| formula | space group | case | functional | remark | result | expt. |
|---|---|---|---|---|---|---|
| NbTa2TiN4 | #10 | P = 1.5 GPa | PBEsol | - | V/N 10.2 Å³ per atom | - |
| lead zirconate titanate 50/50 | #8 | - | r2SCAN | - | B_0 117 GPa | PbZr0.5Ti0.5O3 (alloy): bulk modulus 76 GPa (ceramic, sample possibly porous) |
| Ru2NbHfO8 | #12 | - | PBE | - | enthalpy of formation -2.02 eV atom⁻¹ | - |
| HfWS4 | #187 | - | PBE+D3(BJ) | doubtful | electronic density of states near the Fermi level (within about 0.2 eV) 0.157 states/eV per atom | - |
| aluminium orthophosphate | #82 | +2.4% [110] uniaxial strain, lateral dimensions fixed | AM05 | - | lowest Γ-point phonon frequency excluding acoustic modes (imaginary reported as negative) 128.6 1/cm | - |
| Zn5MgO6 | #146 | - | rigid-ion Morse (force field) | without LO-TO splitting | highest optical phonon frequency at Γ 652 1/cm | - |
| ordered Si0.5Ge2.5N4 | #6 | +1.5% [001] uniaxial strain, lateral dimensions fixed | r2SCAN | - | electron effective mass 0.28 m₀ | - |
| MoRe3S4Te4 | R3m | -1.5% biaxial strain in the (0001) plane | LDA+SOC | - | electronic density of states near the Fermi level (within about 0.4 eV) 0.242 states/eV per atom | - |
| HfWO5 | Pmc21 | on the lattice of TiWO5 | r2SCAN | - | electron effective mass 0.99 m₀ | - |
| Sc2InAlO6 | R3 | - | MACE-MPA-0+D3(BJ) (machine-learned potential) | - | elastic stiffness constant C44 84.86 GPa; Poisson's ratio (Voigt–Reuss–Hill average) 0.299; aggregate compressional wave velocity V_P 7.796 km/s; transverse acoustic velocity v_T in polycrystalline form 4.172 km/s; Debye temperature derived from elastic moduli 620.5 K | - |
| Ru2TaTi | #123 | - | r2SCAN | - | calculated band-gap energy 0.00 eV | - |
| TiSi4C5 | #160 | P = 4 GPa | LDA | - | unit-cell parameter a 3.079 Å; cell length c 38.25 Å; density 3.494 g/cm3; average nearest-neighbour interatomic distance 1.878 Å; minimum distance from Ti to its nearest neighbors 1.953 Å; longest Ti–neighbour distance in the first coordination sphere 2.036 Å | - |
| cesium hexafluorotitanate(IV) | #164 | - | WC | - | V/N 18.0 Å³ per atom | volume 18.59 Å³/atom (295 K, diffraction) |
| TiAl2Ba3O8 | #8 | -1% isotropic strain within the (001) plane | MACE-MPA-0 (machine-learned potential) | - | energy relative to the unstrained structure 1.162 meV/atom; avg. in-plane stress (+ = tension) -1.201 GPa | - |
| NbTa2TiO8 | #35 | - | PET-OMat-S (machine-learned potential) | - | G_Hill 87.77 GPa; VRH Young's modulus 233.6 GPa; Poisson's ratio (Voigt–Reuss–Hill average) 0.331; aggregate compressional wave velocity V_P 6.853 km/s; transverse acoustic velocity v_T in polycrystalline form 3.446 km/s; Debye temperature derived from elastic moduli 505.3 K | - |
| MgZn3Se2Te2 | P3m1 | +0.8% biaxial strain in the (0001) plane | HSE06 | - | calculated smallest valence-to-conduction band gap at the same k-point 1.732 eV | - |
| MoSi2-type Pd2Hf | - | (001) in-plane biaxial strain of +2.4%, no out-of-plane cell relaxation | PBE | - | lowest Γ-point phonon frequency excluding acoustic modes (imaginary reported as negative) 111.9 1/cm | - |
| SnTi2Sr3O9 | #123 | -1.6% strain applied along the [001] axis | PBEsol | doubtful | hole conductivity effective mass (directional harmonic mean) 1.116 m₀ | - |
| La8Te | P-62m | +1.5% biaxial strain in the (11-20) plane | PET-OMat-S (machine-learned potential) | - | V/N 36.7 Å³ per atom | - |
| Nb2BAs | P63/mmc | - | LDA | - | electronic density of states near the Fermi level (within about 0.2 eV) 0.311 states/eV per atom | - |
| antimony selenide iodide | #62 | -0.5% strain applied along the [100] axis | r2SCAN+D3(BJ) | doubtful: it includes the strain energy of another functional's geometry | energy relative to the unstrained structure 0.720 meV/atom | - |
| hafnium(IV) silicate | #51 | - | PBE | - | V/N 23.1 Å³ per atom | HfSiO4 (I41/amd): volume 10.73 Å³/atom (diffraction) |
| ScAlSi2O7 | C2 | - | PBEsol | - | density 3.459 g/cm3; average nearest-neighbour interatomic distance 1.698 Å; unit-cell parameter a 6.277 Å; lattice parameter b 8.153 Å; cell length c 4.603 Å; conventional unit cell angle β 101.9 deg | - |
| EuPbSeTe | R3m | +1.5% biaxial strain in the (0001) plane | PBEsol | - | magnetization M 1.75 μB per atom | - |
| AlGaO3 | #8 | +0.5% isotropic strain within the (001) plane | PBE | - | unit-cell parameter a 12.25 Å; lattice parameter b 3.026 Å; cell length c 5.779 Å; density 4.624 g/cm3; average nearest-neighbour interatomic distance 1.845 Å; minimum distance from O to its nearest neighbors 1.791 Å | - |
| Ag6SnSb | Pmm2 | +2% biaxial strain in the (001) plane | PBEsol | - | V/N 18.7 Å³ per atom | - |
| lonsdaleite (C) | P63/mmc | +1% biaxial strain in the (0001) plane | PBE | without LO-TO splitting | highest optical phonon frequency at Γ 1263 1/cm | unstrained C (diamond, Fd-3m): highest zone-centre phonon 1332 cm⁻¹ (single crystal, T2g, Raman) |
| Bi3Tl2Pt4Cl3 | - | freestanding sheet | HSE06@PBE | doubtful | ionization potential 5.71 eV | - |
| BaHf3O6 | P4/mmm | on the lattice of BaTi3O6 | PBEsol | - | average nearest-neighbour interatomic distance 2.072 Å; average distance from the Hf site to its first coordination shell 2.270 Å | - |
| TiAg2 | I4/mmm | at 9 GPa | PBEsol | - | electronic density of states near the Fermi level (within about 0.2 eV) 0.978 states/eV per atom; mean carrier speed at the Fermi energy 3.984 10⁵ m/s | - |
| ordered Sr0.5Ca0.5F2 | #166 | - | PBEsol | - | V/N 14.6 Å³ per atom | - |
| rutile titanium(IV) oxide | - | +1% strain applied along the [100] axis | PBEsol | - | static dielectric constant 495.1 | unstrained TiO2 (rutile, P42/mnm): static permittivity 85 (ceramic) |